First-principles data

We ran r²SCAN+rVV10 on TaFeNi2 (P4/mmm) and found that its calculated band gap is 0.00 eV. When C42F28 (P-1) is calculated with r²SCAN+rVV10, the volume is 11.7 Å³/atom. Measurements on C20H20S2 (P-1) at ambient pressure find a volume of 10.03 Å³/atom (300 K, diffraction). When triclinic C20H20S2 (P-1, no. 2) (at 2 GPa) is calculated with rVV10, the volume is 8.3 Å³/atom. When trigonal Ga7AlTe3Se5 (P3m1, no. 156) (biaxial ε∥ = -0.75%, (0001) plane) is calculated with TASK, the calculated smallest direct gap is 1.973 eV. We ran DFT (PBEsol) on zinc-blende CdTe (F-43m, no. 216) (+3% shear, axes [001] and [110]) and found that its energy relative to the unstrained cell is 1.906 meV/atom and its shear stress is 0.595 GPa. When orthorhombic Si (Cmcm, no. 63) is calculated with DFT-LDA, the energy relative to the Pm-3m structure is -4.77 meV/atom. When full-Heusler MnRh2Si is calculated with DFT-LDA, the magnetic moment is 1.11 μB/atom. When orthorhombic K2CuAgHf2S6 (Amm2, no. 38) is calculated with GAM, the median energy of the optical transitions is 5.025 eV. We ran DFT-LDA on trigonal Ni7AuSn8 intermetallic (P-3m1, no. 164) and found that its density of states within about 0.4 eV of the Fermi level is 0.484 states/eV per atom. When trigonal WMoAs2Br2 (P3m1, no. 156) is calculated with PET-MAD-S 1.6+D3(BJ) (machine-learned potential), the elastic constant C44 is 9.48 GPa and the Poisson's ratio (Hill average) is 0.283. We ran MS-B86bl on tetragonal CoPt2Ni9 intermetallic (P4/mmm, no. 123) (remark: doubtful: it includes the strain energy of another functional's geometry) and found that its formation energy is -0.06 eV/atom. We ran DFT-LDA on trigonal cobalt gallium germanide (Co2Ga2Ge) (P-3m1, no. 164) (biaxial ε∥ = -2%, (0001) plane) and found that its density of states within about 0.2 eV of the Fermi level is 0.600 states/eV per atom. We ran rVV10 on orthorhombic C6H6N2O2 (Pna2_1, no. 33) (at 4 GPa) and found that its lowest optical phonon at the zone centre (negative if imaginary) is 30.19 cm⁻¹. When tetragonal Sn2Ge2SSe3 (I4/mmm, no. 139) is calculated with MACE-MPA-0 (machine-learned potential), the formation energy is -0.29 eV/atom. We ran r²SCAN-L on trigonal RuAg2Cu3 intermetallic (P3m1, no. 156) (biaxial ε∥ = -1.2%, (0001) plane) (remark: doubtful) and found that its magnetic moment is 0.12 μB/atom. When trigonal GaAs5Se6Te3 (P3m1, no. 156) is calculated with r²SCAN+D3(BJ), the calculated smallest direct gap is 0.585 eV. When MgBe3Te4 (P-43m) is calculated with HSE06 hybrid DFT, the calculated band gap is 2.79 eV. When orthorhombic RhNiPt2Al4 intermetallic (Imm2, no. 44) (under uniaxial strain of -2.4% in the [010] direction) is calculated with HSE06 hybrid DFT, the density of states within about 0.4 eV of the Fermi level is 0.323 states/eV per atom. When trigonal sodium lithium niobium selenide (NaLiNb2Se4) (P-3m1, no. 164) is calculated with DFT (PBEsol), the hole mass (harmonic mean over directions) is 0.703 m_e, the shear modulus (Hill average) is 46.56 GPa, the Young's modulus (Hill average) is 114.5 GPa, the elastic constant C11 is 149.6 GPa and the elastic constant C12 is 41.05 GPa. When monoclinic zirconium titanium germanide (Zr2Ti3Ge4) (P2_1/c, no. 14) is calculated with r2SCAN meta-GGA, the shortest distance from Ge to its first shell of neighbours is 2.539 Å and the longest distance from Ge to its first shell of neighbours is 2.968 Å. When trigonal AuPd2CuSn2 intermetallic (P3m1, no. 156) is calculated with DFT (PBEsol) (remark: without LO-TO splitting), the highest zone-center phonon is 179 cm-1. We ran OFR2 on KAgPtF6 (P312) (+2% biaxial strain in the (0001) plane, other dimensions held) and found that its energy relative to the unstrained cell is 3.341 meV/atom and its mean in-plane stress, positive in tension is 1.886 GPa. We ran DFT (PBEsol) on hexagonal Mn4AuC2As (P-6m2, no. 187) and found that its lowest optical phonon at the zone centre (negative if imaginary) is 73.61 cm⁻¹. We ran PET-OMat-S (machine-learned potential) on NpGa3 (P4/mmm) (remark: not the ground state) and found that its volume is 19.5 Å³/atom. We ran HSE06 hybrid DFT on SrPtF6 (Fm-3m) (+3% biaxial strain in the (001) plane) and found that its calculated band gap is 4.79 eV. When tetragonal CO2 (P4_2/mnm, no. 136) (P41212 starting geometry) is calculated with r2SCAN meta-GGA (remark: doubtful: it includes the strain energy of another functional's geometry), the formation energy is -1.39 eV/atom. We ran DFT (PBEsol) on trigonal In2BN3 (P3m1, no. 156) and found that its volume is 12.2 Å³/atom. We ran r2SCAN meta-GGA on Ge6Se5Te (C2/m) (at 1 GPa) and found that its calculated band gap is 0.00 eV. When hexagonal Nb2VMn3 intermetallic (P6_3/mmc, no. 194) (120° magnetic order) is calculated with DFT (PBEsol), the lattice constant a is 4.881 Å, the lattice constant c is 7.688 Å, the density is 8.408 g/cm³ and the mean distance to the nearest neighbour is 2.499 Å. We ran DFT (PBEsol) on tetragonal FeRh4ZnIn2 intermetallic (P4/mmm, no. 123) (remark: without LO-TO splitting) and found that its highest zone-center phonon is 240 cm-1. We ran DFT (PBEsol) on rhombohedral NaRb2Ag3BiSb (R3m, no. 160) and found that its hole mass (harmonic mean over directions) is 1.036 m_e, its elastic constant C11 is 26.09 GPa, its elastic constant C12 is 11.00 GPa, its elastic constant C13 is 3.87 GPa and its elastic constant C33 is 17.81 GPa. We ran r2SCAN meta-GGA on tetragonal Ba2ZrO2Se2 (I4/mmm, no. 139) and found that its elastic constant C13 is 22.80 GPa, its elastic constant C33 is 95.19 GPa, its elastic constant C44 is 26.51 GPa, its Poisson's ratio (Hill average) is 0.246, its longitudinal speed of sound in a polycrystal is 4.645 km/s and its transverse speed of sound in a polycrystal is 2.696 km/s.